We ran r2SCAN+D3(BJ) on tetragonal WVGe [P4/nmm, No. 129] and found that its volume per atom is 14.3 Å3/atom.
When monoclinic Sb4S4I3Cl [Cm, No. 8] is calculated with PET-OMat-S+D3(BJ) (machine-learned potential) (remark: without LO-TO splitting), the highest-frequency Γ mode without LO–TO splitting is 268 cm-1.
When rhombohedral InCuSe2 [R-3m, No. 166] is calculated with PET-MAD-S 1.6 (machine-learned potential), the C44 is 3.80 GPa and the Voigt-Reuss-Hill Poisson ratio ν_VRH is 0.393. As measured, InCuSe2 (I-42d) has a Poisson's ratio of 0.35 (polycrystal, 295 K, from pulse-echo speeds of sound).
When YRu2Ga2C [P4/mmm] is calculated with hybrid DFT (HSE06), the C33 is 254.3 GPa, the C44 is 76.02 GPa, the Voigt-Reuss-Hill Poisson ratio ν_VRH is 0.254, the polycrystalline P-wave velocity is 6.241 km/s, the polycrystalline transverse sound velocity is 3.584 km/s and the Debye temperature from elastic constants is 479.1 K.
We ran DFT-PBEsol on orthorhombic SnHfSi2O8 [Cmm2, No. 35] and found that its bulk modulus K is 236 GPa.
We ran DFT (r2SCAN) on trigonal B3P2Sb [P3m1, No. 156] (-0.5% biaxial strain in the (0001) plane) and found that its calculated lowest direct band-gap energy E_dir is 1.837 eV.
When monoclinic La3Fe6Si2Ge [C2/m, No. 12] is calculated with PET-OMat-S (machine-learned potential), the Voigt–Reuss–Hill shear modulus is 37.81 GPa, the Young's modulus (Voigt–Reuss–Hill average) is 99.73 GPa, the highest zone-center phonon frequency of the computed cell is 390.4 cm-1, the ΔH_mix relative to LaFe2Si (R-3m) and LaFe2Ge (R-3m) is 0.426 meV atom⁻¹, the Voigt-Reuss-Hill Poisson ratio ν_VRH is 0.319 and the polycrystalline P-wave velocity is 4.673 km/s.
We ran MACE-MPA-0+D3(BJ) (machine-learned potential) on rhombohedral NaFeO3 [R-3, No. 148] and found that its volume per atom is 11.7 Å3/atom.
When cubic dinickel silicide [Fm-3m, No. 225] (on the lattice of Ir2Si) is calculated with hybrid DFT (HSE06), the net magnetization is 0.00 Bohr magnetons per atom.
We ran hybrid DFT (HSE06) on monoclinic RbLiCd3O4 [Cm, No. 8] and found that its d_min(Li–first shell) is 1.970 Å and its longest Li bond length in the first coordination shell is 2.118 Å.
When tetragonal MgCo2P2 [I4/mmm, No. 139] is calculated with DFT (LDA), the density of electronic states g(E) within roughly 0.2 eV on either side of the Fermi level is 0.482 states/eV per atom.
We ran DFT (r2SCAN) on Ba2PdAuP2 [P-6m2] (at 2 GPa) and found that its volume per atom is 24.4 Å3/atom.
When orthorhombic In2SSe2 [Imm2, No. 44] is calculated with PET-MAD-S 1.6+D3(BJ) (machine-learned potential), the enthalpy of formation is -0.71 eV per atom.
When tetragonal IrPt [P4/nmm, No. 129] is calculated with DFT (r2SCAN), the bulk modulus K is 314 GPa. As measured, Ir0.5Pt0.5 (fcc solid solution, Fm-3m) has a bulk modulus of 321 GPa (300 K, synchrotron XRD in diamond anvil cell).
When orthorhombic Sc2HfTe4 [Cmmm, No. 65] is calculated with vdW-DF2, the density of electronic states g(E) within roughly 0.2 eV on either side of the Fermi level is 0.798 states/eV per atom.
When monoclinic GeBiTe2Se [C2, No. 5] is calculated with MACE-MPA-0+D3(BJ) (machine-learned potential), the Voigt–Reuss–Hill shear modulus is 14.36 GPa, the Young's modulus (Voigt–Reuss–Hill average) is 36.92 GPa, the highest zone-center phonon frequency of the computed cell is 270.7 cm-1, the ΔH_mix relative to GeBiTe3 (P-31m) and GeBiSe3 (P-31m) is 9.154 meV atom⁻¹ and the Voigt-Reuss-Hill Poisson ratio ν_VRH is 0.285.
We ran PET-OMat-S (machine-learned potential) on orthorhombic ScV3N4 [Cmmm, No. 65] (remark: without LO-TO splitting) and found that its highest-frequency Γ mode without LO–TO splitting is 661 cm-1.
We ran EV93 on tetragonal BaSrBiF [P4/nmm, No. 129] and found that its calculated energy band gap is 0.89 eV.
When B3 magnesium selenide (+2.4% biaxial strain in the (111) plane) is calculated with r2SCAN+D3(BJ) (remark: without LO-TO splitting), the highest-frequency Γ mode without LO–TO splitting is 269 cm-1.
When hcp elemental cadmium is calculated with PET-OMat-S (machine-learned potential) (remark: doubtful: it relaxed to a cell whose proportions differ from the given one's by over 8%), the volume per atom is 22.7 Å3/atom. As measured, it has a volume of 21.59 Å³/atom (diffraction).
When InGa3AlN5 [R3m] is calculated with hybrid DFT (HSE06), the crystal density is 5.847 g/cm3, the mean distance to the closest neighbouring atom is 1.942 Å, the a is 3.226 Å, the unit-cell edge length c is 39.80 Å and the mean N-site bond distance (CN = 4) is 1.982 Å.
When tetragonal YGe2TaO8 [I-4m2, No. 119] is calculated with DFT-PBEsol, the Debye temperature from elastic constants is 531.2 K.
We ran r2SCAN+D3(BJ) on orthorhombic copper(II) metasilicate [Pmma, No. 51] (+1% biaxial strain in the (001) plane) (remark: not the ground state; without LO-TO splitting) and found that its highest-frequency Γ mode without LO–TO splitting is 1095 cm-1.
When ferroelectric orthorhombic zirconium(IV) oxide (+3.6% shear strain between [001] and [010]) is calculated with DFT (r2SCAN) (remark: without LO-TO splitting), the highest-frequency Γ mode without LO–TO splitting is 725 cm-1. Experiment gives unstrained ZrO2 (monoclinic, P21/c) a highest zone-centre phonon of 757 cm⁻¹ (highest Raman-active mode, Raman spectroscopy).